{"formula": "C2H4O2Se2", "sg": "P2_1", "xc": "r2SCAN+D3", "net magnetic moment [μB/atom]": 0.00}
{"formula": "As1 K1 Pt1", "sg": "P6_3/m", "xc": "r²SCAN", "formation energy [eV/atom]": -0.59}
{"formula": "Dy2 Mg1 Si2", "sg": "P4/mbm", "xc": "GGA-PBE", "formation energy [eV/atom]": -0.72}
{"formula": "Au5 Ca4 Cd3", "sg": "Pm", "xc": "r²SCAN", "formation energy [eV/atom]": -0.70}
{"formula": "As1 Cs1 S2", "sg": "P2_1/c", "xc": "r²SCAN", "volume [Å³/atom]": 35.9}
{"formula": "Cu1 Fe1 O3", "sg": "R-3", "xc": "r2SCAN+U", "formation energy [eV/atom]": -1.17}
{"formula": "Ba2FeSbO6", "sg": "Cmmm", "xc": "PBE+U", "net magnetic moment [μB/atom]": 0.00}
{"formula": "Cd1 Li2 Te5 Y2", "sg": "P3m1", "xc": "HSE", "volume [Å³/atom]": 30.0}
{"formula": "F4 Lu2 Se1", "sg": "R-3m", "xc": "r²SCAN", "net magnetic moment [μB/atom]": 0.00}
{"formula": "Ag5 O9 S2", "sg": "Imm2", "xc": "r²SCAN", "volume [Å³/atom]": 14.1}
{"formula": "Fe1 Rb1 S2", "sg": "C2", "xc": "r²SCAN", "net magnetic moment [μB/atom]": 0.00}
{"formula": "Co2NbGa", "sg": "Fm-3m", "observed": "saturation moment per atom = 0.347 μB (L2_1)", "xc": "r2SCAN+rVV10", "largest atomic moment [μB]": 1.17, "magnetisation [T]": 0.45, "size of the spin polarisation at Fermi level [%]": 100, "lead of parallel spins over the best other order [meV per magnetic atom]": 125}
{"formula": "cobalt diiodide", "sg": "I-42d", "observed": "CoI2 (P-3m1): density = 5.68 g/cm³ (288 to 298 K)", "xc": "r2SCAN+U+rVV10", "density [g/cm³]": 4.81, "energy above competing phases [meV/atom]": -201}
{"formula": "Cd1 Mg2 S5 Zn2", "sg": "I-4m2", "xc": "r2SCANh", "volume [Å³/atom]": 21.9}
{"formula": "Mn2VSi", "sg": "Fm-3m", "xc": "r²SCAN", "shear modulus [GPa]": 143.7, "Young's modulus [GPa]": 363}
{"formula": "B2 C1 Ti2", "sg": "P6_3/mmc", "xc": "r²SCAN", "shear modulus [GPa]": 233.8, "Young's modulus [GPa]": 537}
{"formula": "Ge1 O6 Rb2 Te1", "sg": "P-31c", "xc": "r2SCAN+rVV10", "formation energy [eV/atom]": -1.67}
{"formula": "Na9Sm6NbO16", "sg": "P2", "xc": "HSE", "remark": "4f levels left out", "calculated least direct gap [eV]": 4.59}
{"formula": "Ba1 Ge1 Rh2 Sb1", "sg": "I4mm", "xc": "r²SCAN", "net magnetic moment [μB/atom]": 0.00}
{"formula": "SiO2", "sg": "P-4m2", "observed": "SiO2 (amorphous): Young's modulus = 70 GPa (bulk); SiO2 (amorphous, fused quartz): shear modulus = 31 GPa (293 K); SiO2 (rutile-type (stishovite), P42/mnm): bulk modulus = 302 GPa (ultrasonic interferometry)", "xc": "r²SCAN", "bulk modulus [GPa]": 91, "shear modulus [GPa]": 18, "Young's modulus [GPa]": 51}
{"formula": "C1 F2 Y2", "sg": "R-3m", "xc": "r2SCAN+rVV10", "volume [Å³/atom]": 15.7}
{"formula": "Ga3Al5O12", "sg": "R3", "case": "gap: HSE06, wavelength: 589, thickness: 500", "xc": "r²SCAN", "calculated Kane energy of the transition across the least direct gap [eV]": 8.12}
{"formula": "B2 La1 Os3", "sg": "P6/mmm", "xc": "r²SCAN", "formation energy [eV/atom]": -0.29}
{"formula": "Mg2Zr3F15", "sg": "P2/m", "xc": "r²SCAN", "remark": "the magnetic order is undecided", "largest atomic moment [μB]": 0.16, "magnetisation [T]": 0.00, "size of the spin polarisation at Fermi level [%]": 53, "lead of parallel spins over the best other order [meV per magnetic atom]": 11}
{"formula": "Cr3 Cs2 O12 Ti1", "sg": "R32", "xc": "r²SCAN", "density [g/cm³]": 3.77, "energy above competing phases [meV/atom]": 29, "cohesive energy [eV/atom]": 4.97}
{"formula": "Ag1 La2 O6 Ru1", "sg": "Pnnm", "xc": "r²SCAN", "formation energy [eV/atom]": -2.29}
{"formula": "Ni1 P1 W1", "sg": "P-62m", "case": "compare: mixture", "xc": "LDA against the same mixture", "energy in LDA above the mixture of its competing phases [meV per atom]": -11}
{"formula": "LiCuMnSe2", "sg": "P3m1", "xc": "r²SCAN", "formation energy [eV/atom]": -0.83}
{"formula": "Al1 La2 Mn1 O6", "sg": "P2_1/c", "case": "u: 7.5, double counting: following, kelvin: 600", "xc": "PBEsol+DMFT at 600 K with U = 7.5 eV, paramagnetic", "paramagnet's gap by DMFT [eV]": 1.1, "paramagnet's largest lasting local moment along one axis by DMFT [μB]": 3.9, "largest instantaneous local moment along one axis by DMFT [μB]": 3.96}
{"formula": "As2 Be2 Li1 Na1", "sg": "P4/nmm", "xc": "r²SCAN", "formation energy [eV/atom]": -0.54}
{"formula": "Mg2 P2 Se6", "sg": "R-3", "observed": "volume = 23.91 Å³/atom (diffraction)", "xc": "r²SCAN", "volume [Å³/atom]": 25.1}
{"formula": "Cl6 Gd1 K1 Rb2", "sg": "Fm-3m", "xc": "r²SCAN", "largest atomic moment [μB]": 6.94, "magnetisation [T]": 0.23, "lead of parallel spins over the best other order [meV per magnetic atom]": 0.0}